Simulation summary

crystal	space group	method	calculated band gap [eV]	measured
MgO2	Pa-3	HSE06@PBE	6.2	MgO2 (Pa-3): optical gap 4.41 eV (nanostructure, UV-Vis absorption)